Calculated properties

According to r2SCAN, inverse Heusler Fe$_{2}$CoAl has a heat of formation of -0.2 eV per atom.

At the r2SCAN level, Pb2CdWO6 [Fm-3m] shows a crystal density of 9.52 g/cm^3, an energy above the convex hull of competing phases of 93 meV/atom and an atomisation energy per atom of 4.83 eV per atom.

According to PBEsol, quasi-harmonic to first order, hexagonal BaBe$_{3}$O$_{4}$ [P-62c, No. 190] has an average linear thermal expansion coefficient at 300 K (PBEsol) of 6.9 ppm/K, an average linear thermal expansion coefficient from 300 to 1000 K calculated with PBEsol of 9.4 ppm/K and a PBEsol Grüneisen parameter γ at 300 K of 1.15.

At the r2SCAN level, ThNi5 [P6/mmm] shows a crystal density of 10.60 g/cm^3, an energy above the convex hull of competing phases of -55 meV/atom, an atomisation energy per atom of 5.23 eV per atom and a total DOS at the Fermi energy of 0.78 per eV per atom.

According to r2SCAN+rVV10, hexagonal CsVF$_{3}$ [P6$_{3}$/mmc, No. 194] has a volume per atom of 17 A^3/atom.

According to HSE06, La2ThO4Cl2 [I4/mmm] has a calculated band gap of 5.8 eV.

According to PBE, antiperovskite rubidium auride oxide has a magnetic moment of 0.0 μ_B/atom.

At the PBE level, monoclinic NaFe$_{3}$O$_{5}$ [Cc, No. 9] shows a volume per atom of 14 A^3/atom.

At the r2SCAN level, orthorhombic ZnTaWO$_{6}$ [Cmmm, No. 65] shows a volume per atom of 11 A^3/atom.

According to r2SCAN with spin-orbit coupling, orthorhombic K$_{2}$AgBi [Cmcm, No. 63] has a VB-edge spin splitting Δ$_{v}$ from r2SCAN of 0.000 meV, a Rashba spin-orbit coupling strength at the top of the valence band in r2SCAN of 0.00 eV Å, a r²SCAN spin-splitting energy ΔE at the CBM of 0.000 meV, a Rashba parameter at the conduction band minimum (r2SCAN) of 0.00 eV Å and a valley splitting at the valence band maximum (r2SCAN) of 0.000 meV.

At the r2SCAN level, Ruddlesden–Popper Ba$_{3}$Sn$_{2}$O$_{7}$ shows a crystal density of 6.81 g/cm^3, an energy above the convex hull of competing phases of -1 meV/atom and an atomisation energy per atom of 5.26 eV per atom.

At the HSE06 level, rhombohedral MnRuO$_{3}$ [R-3, No. 148] shows a max. atomic moment of 4.04 μB, a magnetization of 0.64 T and an E(lowest non-FM order) − E(FM) of 15 meV per magnetic atom.

At the r2SCAN+U+rVV10 level, KNaMn2O4 [Pmn21] shows a heat of formation of -2.0 eV per atom.

At the PBE level, orthorhombic BaCrSe$_{2}$ [Pnma, No. 62] shows a volume per atom of 29 A^3/atom.

According to G0W0 from HSE06, monoclinic Co$_{3}$F$_{8}$ [C2/m, No. 12] (start: HSE06) has a QP energy gap E$_{g}$ from HSE06-based G0W0 of 3.79 eV, a smallest same-spin direct gap from G0W0 on top of HSE06 of 5.13 eV, a CBM spin splitting ΔE$_{CBM}$ (G₀W₀/HSE06) of 3.46 eV and an energy separation between spin-up and spin-down valence band maxima from one-shot GW on HSE06 of 1.31 eV.

According to HSE06, K4VSb3O12 [R-3m] has a calculated E$_{g}$ (direct) of 3.31 eV.

At the r2SCAN level, tetragonal GdYB$_{4}$C$_{4}$ [P4/m, No. 83] shows a heat of formation of -0.5 eV per atom.

According to PBE, tetragonal Pa$_{2}$U$_{2}$Sb$_{3}$ [P-4m2, No. 115] has a max. atomic moment of 2.71 μB, a magnetization of 0.00 T, a magnitude of the spin polarisation of the Fermi-level density of states of 0.0 % and an E(lowest non-FM order) − E(FM) of -21 meV per magnetic atom.

According to r2SCAN, orthorhombic YB$_{2}$C [Pbam, No. 55] has a heat of formation of -0.6 eV per atom.

At the r2SCAN+rVV10 level, monoclinic CuHgInI$_{6}$ [C2, No. 5] shows a calculated E$_{g}$ (direct) of 1.37 eV.

At the r2SCAN level, orthorhombic LiCu$_{3}$Be$_{2}$ [C222$_{1}$, No. 20] (without spin polarization) shows a crystal density of 5.52 g/cm^3, an atomisation energy per atom of 3.50 eV per atom and a total DOS at the Fermi energy of 0.32 per eV per atom.

According to GW (G0W0 from r2SCAN), Hg2Pd2Se3S [P1] (start: r²SCAN) has a calculated band gap of 1.2 eV.

At the r2SCAN+D3 level, monoclinic (PH$_{3}$Cl$_{2}$)(BrCl) [Cm, No. 8] shows a magnetic moment of 0.0 μ_B/atom.

At the PBE level, trigonal GdMg$_{8}$ [P-3m1, No. 164] shows a max. atomic moment of 7.15 μB, a magnetization of 0.00 T, a magnitude of the spin polarisation of the Fermi-level density of states of 0.0 % and an E(lowest non-FM order) − E(FM) of -10.9 meV per magnetic atom.

According to r2SCAN, SmMgSn [I4/mmm] has a crystal density of 6.11 g/cm^3, an energy above the convex hull of competing phases of -61 meV/atom and a total DOS at the Fermi energy of 0.37 per eV per atom.

According to r2SCAN, jadeite (NaAlSi$_{2}$O$_{6}$) [C2/c, No. 15] has a volume per atom of 10 A^3/atom. Experiment gives NaAlSi2O6 (C2/c) a volume of 10.03 Å³/atom (139 K, diffraction).

At the PBE level, cubic Ca$_{3}$Mg [Pm-3m, No. 221] shows a volume per atom of 36 A^3/atom.

According to r2SCAN+U, harmunite (calcium ferrite) has a volume per atom of 11 A^3/atom.

According to HSE06, tetragonal KCoO$_{2}$ [I-42d, No. 122] has a max. atomic moment of 2.84 μB, a magnetization of 0.00 T and an E(lowest non-FM order) − E(FM) of -271 meV per magnetic atom.

According to PBEsol, Reuss's bound at 300 K, K2NiF4-type Rb$_{2}$MgF$_{4}$ has a bulk modulus in the Reuss approximation at 300 K calculated with the PBEsol functional of 36.5 GPa.

According to HSEsol, tetragonal CsLiMg$_{2}$Bi$_{2}$ [P4/nmm, No. 129] has a volume per atom of 31 A^3/atom.

According to PBE, tetragonal Ni$_{5}$P [P4/mcc, No. 124] has a volume per atom of 11 A^3/atom.